DFT results

formula, space group, system, measured, theory, calculated electronic band gap [eV]
MoSeTe, -, "2D slab, parallel-stacked bilayer, Se on top of Te", -, PBE+D3(BJ), 0.8
SnHfO4, Cmmm, -, -, mBJ, 3.9
nickel bromide (NiBr2), -, "2D slab, double layer, interlayer rotation 180°, Br over a subsurface Br site", -, PBE+D3(BJ), 0.7
Cd2SSe, P3m1, -, -, WC, 0.6
orthorhombic SiS2, Ibam, -, -, PBE+D3(BJ), 2.6
monoclinic ordered Mg0.5Zn0.5S0.5Se0.5, Pm, (1+1) SL, -, GLLB-SC, 3.3
rhombohedral cesium lutetium selenide (CsLuSe2), R-3m, -, -, HSE06@PBE, 2.7
molybdenum telluride (MoTe2), -, 2D slab, -, GLLB-SC, 1.6
cubic CsPbF3, -, -, -, DFT (LDA), 2.2
ferroelectric LiNbO3, R3c, -, "optical gap 3.94 eV (ferroelectric, congruent, UV-VIS absorption)", DFT-PBEsol, 3.5
monoclinic ordered ThNBr0.5Cl0.5, P21/m, (2+2) SL, -, DFT-HSE06, 3.7
wurtzite InSb, P63mc, -, "InSb (cubic, F-43m): band gap 0.18 eV (300 K)", DFT-PBEsol, 0.0
C, -, "2D slab, untwisted bilayer, C facing a hollow of the other layer", -, DFT-HSE06, 0.0
WTe2, -, "sheet, two layers, turned 180°, Te over a hollow", -, DFT-HSE06, 1.6
gallium selenide (GaSe), -, 2D slab, -, PBE+D3(BJ), 2.0
KNaLi2Cl2I2, R3m, 1 + 1 superlattice, -, PBE+D3, 3.5
BiSb, P21/m, 4 + 4 superlattice, -, DFT-r2SCAN, 0.0
trigonal ordered Al0.25In0.25Ga0.5Sb, P3m1, (1+1) SL, -, DFT-HSE06, 0.0
monoclinic NbMoSe2S2, Cm, (1+1) SL, -, DFT-r2SCAN, 0.0
orthorhombic ordered In0.5Ga0.5Se, Pmn21, -, -, HSE06@PBE, 1.2
L10 CuNi, -, (1+1) SL, -, DFT (LDA), 0.0
chalcopyrite AgAlS2, -, -, "band gap 3.19 eV (single crystal, 300 K, thermoreflectance)", DFT-r2SCAN, 2.5
tetragonal Ti-Co-Ni-Cu compound Ti4CoNiCu2, P4mm, (1+1) SL, -, BLYP, 0.0
monoclinic tantalum antimonide (TaSb2), C2/m, -, "band gap 0 eV (a metal, no gap)", WC, 0.0